Simulation summary

With r²SCAN with spin–orbit coupling, we obtain for ScHSe (P-6m2) a valence spin splitting of 0.00 meV and a conduction spin splitting of 0.00 meV.
With DFT (r2SCAN), we obtain for Co$_2$Ni$_3$ (R-3m) a bulk modulus of 222 GPa.
Calculations on ScTiCu (P4/nmm) with DFT (r2SCAN) yield a nearest neighbours (Ti–Cu) of 2.63 Å and a nearest neighbours (Sc–Cu) of 2.84 Å.
Calculations on beta-BiI (C2/m) with r²SCAN+rVV10 yield a computed least direct gap of 0.99 eV and a computed band gap with spin-orbit coupling of 0.00 eV. As measured, it has a band gap of 0.12 eV (at 316 K, by angle-resolved photoemission, on a single crystal).
Calculations on NiIrSi (Pnma) with DFT (r2SCAN) yield a mean Bader charge (Ni) of 0.08 e, a mean Bader charge (Ir) of -1.40 e and a mean Bader charge (Si) of 1.32 e.
With r²SCAN+rVV10, we obtain for C14H12CuN4O4 (C2/c) a volume of 9.7 Å³ per atom.
With r²SCAN shifted to the HSE06 gap, we obtain for K$_2$Ca$_2$(CO$_3$)$_3$ (R3) a refractive index at long wavelengths of 1.60, an electronic permittivity of 2.55, a refractive index at 589 nm of 1.61, a birefringence at long wavelengths of 0.019, a birefringence at 589 nm of 0.020 and a Abbe number of 65.
With DFT (r2SCAN), we obtain for Ni3Sn-type La$_3$Al a mean Bader basin volume (La) of 30.0 Å³ and a mean Bader basin volume (Al) of 33.7 Å³.
Calculations on Ca$_2$ZnAs$_2$ (Cmc2$_1$) with r²SCAN shifted to the HSE06 gap yield a refractive index at 589 nm (along a) of 3.53, a refractive index at 589 nm (along b) of 3.59 and a refractive index at 589 nm (along c) of 3.46.
Calculations on Cu$_2$HfS$_3$ (P2$_1$/m) with r²SCAN shifted to the HSE06 gap yield a refractive index at 589 nm (along b) of 3.25, a refractive index at 589 nm (at 9° from c) of 3.27 and a refractive index at 589 nm (nearly perpendicular to the bc plane) of 3.32.
Calculations on Y$_3$NbAl$_8$ (R3m) with DFT (r2SCAN) yield a volume of 19.0 Å³ per atom.
With r²SCAN+U, we obtain for Cu$_2$Mn(PO$_4$)$_2$ (P1) a nearest neighbours (P–O) of 1.51 Å, a nearest neighbours (Cu–O) of 1.91 Å and a nearest neighbours (Mn–O) of 2.08 Å.